Calculated properties

r²SCAN+rVV10 gives Cs$_{2}$HgPdI$_{6}$ (No. 139) a mean electron effective mass of 0.46 electron masses.

r²SCAN, of the electrons alone predicts that KBeBr$_{2}$Cl (No. 12) has a birefringence of 0.064 and a refractive index of 1.642.

PBEsol predicts that LiTh$_{3}$AsO$_{5}$ (No. 129) (temperature: 300) has a lattice thermal conductivity in its best direction at 300 K by the Boltzmann equation in PBEsol of 11.11 W/(m K), a mean lattice thermal conductivity with one isotope of each element at 300 K by the Boltzmann equation in PBEsol of 8.69 W/(m K), a share of the heat-carrying phonons' scattering that is by four-phonon collisions at 300 K by the Boltzmann equation in PBEsol of 5 % and a free path beyond which half of the heat is carried at 300 K by the Boltzmann equation in PBEsol of 23.3 nm.

r2SCAN gives Y2Au2Cd (P4/mbm) a volume of 23.3 Å³ per atom.

HSE06 gives Ba$_{2}$AcPaO$_{6}$ (No. 148) a theoretical band gap of 5.16 eV.

r2SCAN predicts that Y$_{3}$Ni$_{4}$Ga$_{7}$ (No. 71) has a volume of 16.7 Å³ per atom.

r²SCAN+U predicts that LiNbWO4 (Pmm2) has a net magnetic moment of 0.00 μB per atom.

r²SCAN, for the best-conducting or the mean polarisation predicts that ZnAl (No. 194) (remark: above a zero of ε1 at 1.06 eV that is too damped to count) has an energy of the lowest plasmon for the best-conducting or the mean polarisation of 15.39 eV.

r²SCAN+rVV10 predicts that Li$_{2}$Ti$_{2}$CO$_{2}$ (No. 166) has a theoretical band gap of 0.00 eV.

r²SCAN+rVV10 gives CaGeTe2 (P4/mmm) a theoretical band gap of 0.74 eV.

PBEsol predicts that Y$_{2}$GeSbS$_{2}$ (No. 115) has a density of 5.65 g/cm³ and a states at Fermi level of 0.31 per eV per atom.

r2SCAN gives HfVGe (No. 139) a volume of 16.6 Å³ per atom.

r2SCAN gives KCuAu$_{2}$S$_{2}$ (No. 13) a net magnetic moment of 0.00 μB per atom.

r²SCAN+rVV10 predicts that BaZn$_{2}$ (No. 74) has a net magnetic moment of 0.00 μB per atom.

When PdTe (P63/mmc) is measured, the volume is 21.17 Å³/atom (diffraction). PBE gives kotulskite (PdTe) (P63/mmc) a volume of 22.1 Å³ per atom.

r2SCAN gives Li$_{2}$BiSb (No. 123) a net magnetic moment of 0.00 μB per atom.